Simulation summary

SevenNet-l3i5 (machine-learned potential) predicts that PtCu5 [P2/m, No. 10] has a frequency of the highest optical mode at Γ in the computed cell of 252.8 cm-1.
r²SCAN+D3(BJ) gives CuF2 [Cmce, No. 64] a frequency of the highest optical mode at Γ in the computed cell of 561.1 cm-1 and a largest single-site spin moment (m_max) of 0.790 μB. Experimentally, CuF2 (P21/c) has an ordered moment of 0.75 μB (for Cu, at 1.9 K, by neutron diffraction, on a powder).
HSE predicts that CaZnTe2 [P-31m, No. 162] has a frequency of the highest optical mode at Γ in the computed cell of 230.6 cm-1.
HSE gives In3AlAs4 [Pmm2] a frequency of the highest optical mode at Γ in the computed cell of 347.3 cm-1.
r²SCAN gives GeTe2 [I4/mcm] a frequency of the highest optical mode at Γ in the computed cell of 169.3 cm-1.
r²SCAN gives LaPb3 [R-3m, No. 166] a frequency of the highest optical mode at Γ in the computed cell of 115.1 cm-1.
LDA predicts that Cd2Ge2PSbAs2 [C2, No. 5] has a frequency of the highest optical mode at Γ in the computed cell of 350.8 cm-1.
GGA-PBEsol predicts that Y2Si2CN6 [Immm] has a frequency of the highest optical mode at Γ in the computed cell of 2072 cm-1.
r²SCAN predicts that CuCrO2 [Cmcm, No. 63] (+3% uniaxial strain along [100]) has a frequency of the highest optical mode at Γ in the computed cell of 739.6 cm-1, a largest single-site spin moment (m_max) of 2.562 μB, a ΔE vs. the undeformed cell of 6.516 meV atom⁻¹ and a stress along the uniaxial loading direction (positive for tension) of 6.388 GPa. When unstrained CuCrO2 (R-3m) is measured, the ordered moment is 2.8 μB (single crystal, for Cr, 5 K, neutron diffraction).
GGA-PBEsol predicts that Mg3BeO4 [P63mc] has a frequency of the highest optical mode at Γ in the computed cell of 748.5 cm-1, a mixing enthalpy with respect to P63mc BeO and P63mc MgO of 57.69 meV atom⁻¹ and a directionally averaged hole effective mass (harmonic mean) of 1.066 m_0.
GGA-PBEsol gives KTaO3 [R-3] a frequency of the highest optical mode at Γ in the computed cell of 775.6 cm-1.
r²SCAN+D3(BJ) gives Zr6SeS3 [Amm2, No. 38] a frequency of the highest optical mode at Γ in the computed cell of 314.2 cm-1 and a mixing enthalpy with respect to I4/mmm Zr3Se2 and I4/mmm Zr3S2 of 12.60 meV atom⁻¹.
r²SCAN predicts that InAlGa2AsSb3 [Pm, No. 6] has a frequency of the highest optical mode at Γ in the computed cell of 321.3 cm-1 and a mixing enthalpy with respect to Pm InAl3AsSb3 and Pm InGa3AsSb3 of 1.934 meV atom⁻¹.
PET-MAD-S 1.6 (machine-learned potential) gives BaYAgS2Te [Cmcm] a frequency of the highest optical mode at Γ in the computed cell of 258.1 cm-1.
SevenNet-l3i5 (machine-learned potential) predicts that CaRhSn [P4/nmm] has a frequency of the highest optical mode at Γ in the computed cell of 179.2 cm-1.
r²SCAN predicts that PtSnS [Pca21, No. 29] has a frequency of the highest optical mode at Γ in the computed cell of 330.1 cm-1.
HSE gives Hf2SnO6 [P-31m] a frequency of the highest optical mode at Γ in the computed cell of 727.5 cm-1.
MACE-MPA-0+D3(BJ) (machine-learned potential) gives Rh3P3I4Cl2 [Cm, No. 8] a frequency of the highest optical mode at Γ in the computed cell of 442.2 cm-1 and a mixing enthalpy with respect to P3m1 RhPCl2 and P3m1 RhPI2 of 15.49 meV atom⁻¹.
MACE-MPA-0 (machine-learned potential) gives NbRu2In [Fm-3m, No. 225] a frequency of the highest optical mode at Γ in the computed cell of 226.2 cm-1.
r²SCAN gives Si5Ge [P21, No. 4] a frequency of the highest optical mode at Γ in the computed cell of 500.1 cm-1 and a mixing energy relative to Ge and Si in the P43212 structure of 13.16 meV atom⁻¹.
GGA-PBEsol gives cinnabar-type HgSe (on the lattice of CdSe) a frequency of the highest optical mode at Γ in the computed cell of 208.4 cm-1.
r²SCAN gives Cs2KYNb2O8 [P3m1] a frequency of the highest optical mode at Γ in the computed cell of 891.0 cm-1.
r²SCAN+D3(BJ)-ATM gives Rb2PdCd2Cl8 [C2/m, No. 12] a frequency of the highest optical mode at Γ in the computed cell of 340.6 cm-1.
r²SCAN+D3(BJ) predicts that Ga2TeSe2 [Cm] has a frequency of the highest optical mode at Γ in the computed cell of 297.5 cm-1.